{"formula": "Al4NPAs2", "sg": "P-4m2", "xc": "PET-OMAD-S (machine-learned potential)", "remark": "without LO-TO splitting", "top zone-centre optical mode [cm-1]": 496}
{"formula": "Al₂TeSeAt₂", "sg": "P1̄, no. 2", "xc": "rVV10", "V/N [A^3/atom]": 35.8}
{"formula": "Cd₂PbSe₂S₂", "sg": "Fmm2, no. 42", "xc": "GGA-PBEsol", "remark": "without LO-TO splitting", "top zone-centre optical mode [cm-1]": 285}
{"formula": "InAl₄Sb₂P₃", "sg": "Cm, no. 8", "xc": "HSE06", "V/N [A^3/atom]": 24.6}
{"formula": "Pt-Ni compound Pt₄Ni", "sg": "C2/m, no. 12", "xc": "GGA-PBEsol", "magnetic moment [Bohr magnetons per atom]": 0.29}
{"formula": "MgTlInZnF₆", "sg": "F4̄3m, no. 216", "xc": "HSE06", "enthalpy of formation [eV atom⁻¹]": -2.51}
{"formula": "beta-tin", "case": "+1.5% axial strain in the [100] direction", "xc": "HSE06", "V/N [A^3/atom]": 27.5, "lab value": "unstrained Sn (I41/amd): volume = 27.05 Å³/atom (diffraction)"}
{"formula": "CsRb2Cl3", "sg": "P-3m1", "xc": "r²SCAN", "average electron effective mass [m0]": 0.43}
{"formula": "Ti-Al-Sn compound Ti₆AlSn", "sg": "P4/mmm, no. 123", "xc": "r²SCAN", "enthalpy of formation [eV atom⁻¹]": -0.29}
{"formula": "Mg2ScZn", "sg": "F-43m", "xc": "GGA-PBEsol", "Debye temperature (elastic) [K]": 395.2}
{"formula": "lithium silver lead iodide (LiAgPb₂I₆)", "sg": "R3, no. 146", "xc": "PET-OMat-S (machine-learned potential)", "V/N [A^3/atom]": 39.0}
{"formula": "NiSe₆Br₂", "sg": "P1̄, no. 2", "xc": "GGA-PBEsol", "calculated electronic band gap [eV]": 0.42}
{"formula": "hafnium tantalum aluminum carbide (Hf₃TaAl₂C₂)", "sg": "P3m1, no. 156", "xc": "GGA-PBEsol", "compression modulus [GPa]": 159}
{"formula": "barium iridium zinc oxide (Ba₂IrZnO₆)", "sg": "Fm3̄m, no. 225", "xc": "MS-B86bl", "remark": "not the ground state", "magnetic moment [Bohr magnetons per atom]": 0.30}
{"formula": "La₆P₄TeSe", "sg": "C2/m, no. 12", "xc": "GGA-PBEsol", "remark": "doubtful: it relaxed to a cell whose proportions differ from the given one's by over 8%", "electronic density of states near the Fermi level (within about 0.4 eV) [states/eV per atom]": 0.341, "Hill shear modulus [GPa]": 43.04, "isotropic Young's modulus in the Voigt–Reuss–Hill (VRH) scheme [GPa]": 108.5, "highest Γ-point phonon frequency of the simulation cell [cm-1]": 258.8, "alloy formation enthalpy from the Immm parent compounds La₃P₂Te and La₃P₂Se [meV per atom]": 1.925, "Poisson's ratio (Voigt–Reuss–Hill average)": 0.261}
{"formula": "Pt-Cu-Al compound Pt₃CuAl₂", "sg": "P3m1, no. 156", "xc": "PET-OMat-S (machine-learned potential)", "enthalpy of formation [eV atom⁻¹]": -0.33}